monoclinic Hf3S5Se (Cm) | HSE06@PBE | calculated bandgap: 1.60 eV; vs experiment: Hf3S5Se (alloy, P-3m1): band gap 1.73 eV (300 K, optical absorption edge)
orthorhombic Mg3Sn (Cmmm) | GGA-PBEsol | volume per atom: 22.7 Å^3/atom